First-principles data

At the HSE06 level, ordered In0.6Al0.4As0.4Sb0.6 (Cm) ((001)-plane biaxial strain: +2%) shows an a of 14.84 Å, a unit-cell edge length b of 4.473 Å, a c lattice constant of 10.74 Å, a ρ of 4.966 g cm⁻³, an average nearest-neighbor distance ⟨dNN⟩ of 2.628 Å and a shortest As nearest-neighbour distance of 2.509 Å. According to r2SCAN+D3(BJ), C10H4N2S2 (P-1) (+1% biaxial strain in the (010) plane, other dimensions held) has a calculated min. direct gap of 2.253 eV. According to PET-MAD-S 1.6 (machine-learned potential), Zr7AlN2 (Fm-3m) (remark: without LO-TO splitting) has a top zone-centre optical mode of 552 cm^-1. According to WC, MgCd2WN4 (I-42m) has an atomic volume of 14.5 A^3/atom. According to PBEsol, WV2C (Cmcm) (+1% uniaxial strain along [100]) has an atomic volume of 11.1 A^3/atom. At the HSE03 level, Rb3TaS4 (I-43m) shows a calculated band gap of 3.36 eV. At the r²SCAN level, BaYPb (I4/mmm) shows a ρ of 6.268 g cm⁻³, an average nearest-neighbor distance ⟨dNN⟩ of 3.434 Å, an a of 4.989 Å, a c lattice constant of 18.45 Å and an avg. NN distance at the Pb site (9 neighbors) of 3.532 Å. According to r²SCAN, WTlCl6 (F-43m) has an electronic DOS in a window of about ±0.2 eV centered on the Fermi energy of 1.107 states/eV per atom. According to r²SCAN, ordered CrSeCl0.5I0.5 (Pmm2) (+3% biaxial strain parallel to (001), zero out-of-plane strain) has a magnetic moment per atom of 1.00 μ_B/atom. At the HSE06 level, Mn3ZnSeTe3 (P3m1) (using the Cd3ZnSeTe3 cell parameters) shows a calculated band gap of 1.27 eV. At the MACE-MPA-0 (machine-learned potential) level, Ta2PtAl3 (R-3m) shows a bulk modulus B of 209 GPa. At the optB88-vdW level, PbSnS2 (Amm2) ((001)-plane biaxial strain: +2%) shows a hole eff. mass (directional harmonic avg.) of 0.239 m₀. According to r2SCAN+D3(BJ)-ATM, CdSbS2Cl (C2/m) has an atomic volume of 23.7 A^3/atom. Experimentally, CdSbS2Cl (Pnma) has a volume of 23.80 Å³/atom (293 K, diffraction). At the LDA+SOC level, ReCo3 (P63/mmc) shows a maximum site-projected spin moment of 0.000 Bohr magnetons. According to EV93, C4H8N2O2Se (P-1) has a calculated band gap of 2.55 eV. According to PET-OMat-S (machine-learned potential), FeMnSb2O8 (Cmmm) (remark: without LO-TO splitting) has a top zone-centre optical mode of 715 cm^-1. At the DD-r2SCANH level, RbNa2VO4 (I-42m) shows a calculated min. direct gap of 7.646 eV. At the AM05 level, Pt4Fe4Ga (I4/mmm) shows a magnetic moment per atom of 1.34 μ_B/atom. According to HISS, PtTi (Pnma) has a calculated band gap of 0.00 eV. According to PBEsol, BaNaBiTe3 (P21/m) (remark: doubtful: the gap is so narrow that the bands may be inverted) has a hole eff. mass (directional harmonic avg.) of 0.239 m₀. According to r²SCAN, ordered Sr2.5Ca0.5Cd2 (P4/mmm) has an a of 4.053 Å, a c lattice constant of 21.99 Å, a ρ of 4.265 g cm⁻³, an average nearest-neighbor distance ⟨dNN⟩ of 3.537 Å, a shortest Ca nearest-neighbour distance of 4.053 Å and a first-shell Ca bond distance (max.) of 4.154 Å. At the PBEsol level, BaZrPd2Sb2 (P-3m1) ((0001)-plane biaxial strain: -3%) shows an electronic DOS in a window of about ±0.2 eV centered on the Fermi energy of 0.516 states/eV per atom, a strain energy of 26.82 meV per atom and a mean in-plane stress (negative in compression) of -6.036 GPa. According to HSE12s, Mg2Sc6O (Fm-3m) (-4.5% biaxial strain parallel to (110), zero out-of-plane strain) has an electronic DOS in a window of about ±0.2 eV centered on the Fermi energy of 0.718 states/eV per atom, a strain energy of 49.34 meV per atom and a mean in-plane stress (negative in compression) of -9.249 GPa. At the PBEsol level, FeCo2Ge4 (C2/m) ((001)-plane biaxial strain: +2.4%) shows an a of 12.40 Å, a unit-cell edge length b of 3.073 Å, a c lattice constant of 5.904 Å, a ρ of 7.538 g cm⁻³, an average nearest-neighbor distance ⟨dNN⟩ of 2.301 Å and a shortest Ge nearest-neighbour distance of 2.257 Å. According to r²SCAN, MgNi2O4 (Cmcm) has a ρ of 5.545 g cm⁻³, an average nearest-neighbor distance ⟨dNN⟩ of 1.917 Å, an a of 2.851 Å, a unit-cell edge length b of 9.319 Å, a c lattice constant of 9.275 Å and an avg. NN distance at the Ni site (6 neighbors) of 1.954 Å. According to HISS, AmBr2 (P21/c) has a calculated band gap of 3.00 eV. At the WC level, GeIrSi (Pnma) shows an electronic DOS in a window of about ±0.4 eV centered on the Fermi energy of 0.356 states/eV per atom. According to HSE06, Ba2SrAlO (P4/mmm) has a C33 of 65.95 GPa, a C44 of 27.38 GPa, a Voigt-Reuss-Hill Poisson ratio ν_VRH of 0.241, a speed of sound (longitudinal, polycrystalline) of 3.846 km/s, a speed of sound (shear waves, polycrystal) of 2.247 km/s and a θD from elastic constants of 235.8 K. According to r2SCAN+D3(BJ), CH7Ga3O (P-1) (remark: doubtful) has a conduction-band effective mass of 4.12 m₀. According to rVV10, C3H5I5NNb (Pna21) has an E_f of -0.42 eV/atom. At the vdW-DF3-opt1 level, KNi2S2 (I4/mmm) shows an electronic DOS in a window of about ±0.2 eV centered on the Fermi energy of 1.123 states/eV per atom. According to PBEsol, SrZrTeO6 (P312) (pressure: 6 GPa) has a calculated band gap of 2.79 eV.